{"formula": "monoclinic CoAgP₄", "sg": "P2₁/c", "xc": "SCAN", "remark": "doubtful: it includes the strain energy of another functional's geometry", "E_form [eV per atom]": -0.10}
{"formula": "monoclinic Co₃ZnCr₂O₈", "sg": "C2", "xc": "PBE+U", "unit-cell edge length a [angstrom]": 10.32, "unit-cell parameter b [angstrom]": 5.963, "unit cell dimension c [angstrom]": 5.967, "β (conventional cell) [degrees]": 125.3}
{"formula": "VSi2", "sg": "P6422", "case": "on the lattice of NbSi2", "xc": "DFT-r2SCAN", "calculated bandgap energy [eV]": 0.00, "experiment": "unstrained VSi2 (P6222): band gap = 0 eV (a metal, no gap)"}
{"formula": "rhombohedral HfSnO₄", "sg": "R3̄m", "xc": "DFT-PBEsol", "calculated direct gap E_g,dir [eV]": 2.519}
{"formula": "hexagonal silicon (Si)", "sg": "P6₃/mmc", "xc": "DFT-r2SCAN", "remark": "doubtful", "Fermi-surface average of v_F [10⁵ m/s]": 14.92}
{"formula": "rhombohedral aluminum antimonide (AlSb)", "sg": "R3̄m", "case": "at 2 GPa", "xc": "DFT (LDA)", "volume [Å³/atom]": 21.2, "experiment": "AlSb (F-43m) at ambient pressure: volume = 28.86 Å³/atom (diffraction)"}
{"formula": "cubic LiScAuSn", "sg": "F4̄3m", "xc": "DFT-PBEsol", "DOS within ~0.2 eV of E_F [states/eV per atom]": 0.540, "Fermi-surface average of v_F [10⁵ m/s]": 4.120, "single-crystal elastic constant C11 [GPa]": 81.64, "single-crystal elastic constant C12 [GPa]": 87.08, "single-crystal elastic constant C44 [GPa]": 47.67}
{"formula": "hexagonal MgScInC", "sg": "P6̄m2", "xc": "DFT-PBEsol", "volume [Å³/atom]": 18.4}